Compound	Space group	Theory	Result	measured
TaMoN	P4/nmm	BEEF-vdW	volume 12.6 Å³/atom	volume 12.34 Å³/atom (diffraction)
rhombohedral Pb3 Se1 Sn1 Te3	R3m	DFT (PBEsol)	lattice constant a 4.467 Å; lattice constant c 43.77 Å; density 7.917 g/cm³; mean distance to the nearest neighbour 3.135 Å	-